When Sr2Ag2CoO2Se2 (space group I4/mmm) is calculated with DFT-LDA, the density of states within about 0.2 eV of the Fermi level is 0.580 states/eV per atom, the spin polarisation near the Fermi level is -86.44 % and the largest spin moment on one atom is 2.000 μB. As measured, it has an ordered moment of 3.7 μB (for Co, 5 K, powder neutron diffraction).
We ran DFT (r2SCAN) on EuMg2Ag4 (space group I4/mmm) and found that its density of states within about 0.2 eV of the Fermi level is 0.656 states/eV per atom, its spin polarisation near the Fermi level is 54.23 % and its largest spin moment on one atom is 6.518 μB.
When ordered Ta0.3Nb0.7 (space group C2/m) is calculated with BEEF-vdW, the density of states within about 0.2 eV of the Fermi level is 1.455 states/eV per atom.
We ran DFT (PBEsol) on La2RhCuB2N2 (space group P-4m2) and found that its density of states within about 0.2 eV of the Fermi level is 0.412 states/eV per atom, its shear modulus (Hill average) is 70.75 GPa, its Young's modulus (Hill average) is 185.7 GPa, its elastic constant C11 is 232.3 GPa, its elastic constant C12 is 143.8 GPa and its elastic constant C13 is 117.3 GPa.